Calculated properties

formula	space group	case	functional	mean atomic volume [A^3/atom]	experiment
CuIr₂Sc₃	No. 123	-	GGA-PBEsol	16.4	-
Pt₆Si₄Zr	No. 187	-	BEEF-vdW	15.7	-
β-CNb₂	No. 162	-	MS1	13.9	-
Ag2ZnSiS2Te2	Fmm2	-	GGA-PBEsol	24.4	-
SrTiO3	P21/m	+3% uniaxial strain along [001]	PET-MAD-S 1.6+D3(BJ) (machine-learned potential)	16.4	unstrained SrTiO3 (Pm-3m): volume = 11.91 Å³/atom (diffraction)
Ti4Fe	I4/m	-	r²SCAN	15.3	-
Al₆Ga₂Ni	No. 189	-	GGA-PBEsol	15.8	-
D022 Ni₃V	-	+1.6% uniaxial strain along [001]	r2SCAN-L	11.1	unstrained Ni3V (I4/mmm): volume = 11.31 Å³/atom (diffraction)
anti-CdI2-type OTi₂	-	-	GGA-PBEsol	11.9	-
AlAsGa₄N₄	No. 44	-	rMS-RPBEl	13.3	-
CGe₁₁	No. 156	-	MACE-MPA-0 (machine-learned potential)	21.8	-
Ga3Al2P3Sb2	R3m	-	GGA-PBEsol	23.5	-
BGaP₂	No. 115	-0.5% uniaxial strain along [001]	r²SCAN	15.6	-
SrCaHgGe	I-4m2	-	WC	26.8	-
Al₂AsIn₃Sb₄	No. 160	-	r2SCAN+SOC	31.4	-
AuCaGe₂Li	No. 119	-	SG4	18.8	-
Al₂AsIn₂P₃	No. 160	-	GFN1-xTB (tight binding)	23.7	-
F₂KNa	No. 166	-	HSE	15.8	-
Al₄As₂PSb	No. 115	-	PET-OMat-S (machine-learned potential)	24.4	-
Cu₂Rh	No. 71	-	GGA-PBEsol	12.2	-
GaAl3N3P	Cm	-3% biaxial strain in the (010) plane	GGA-PBEsol	12.4	-
Cl₂IK	No. 194	-	GGA-PBEsol	41.2	Cl2IK (P21/c): volume = 33.47 Å³/atom (diffraction)
SeZr₂	No. 129	-	r²SCAN	21.6	SeZr2 (Pnnm): volume = 19.98 Å³/atom (diffraction)
ilmenite-type CdGeO₃	-	-	r2SCAN+D3(BJ)-ATM	11.3	CdGeO3 (C2/c): volume = 12.98 Å³/atom (diffraction)
AsBPSb	No. 25	-	PET-OMat-S (machine-learned potential)	21.9	-
Bi₂GeIn₂	No. 12	-	r²SCAN	27.8	-
YTaN2	R-3m	-	r²SCAN	12.2	-
Cd2HgS2Te	Imm2	-	HSE	28.5	-
Mg₂STe	No. 156	-	sX-LDA	26.2	-
K4Na2PAs	P-6m2	-	PET-OMat-S (machine-learned potential)	32.4	-
BaGe₂PdRh	No. 119	-	TPSS	21.2	-
As₄GeHg₂Si	No. 82	-2% uniaxial strain along [001]	r²SCAN	24.6	-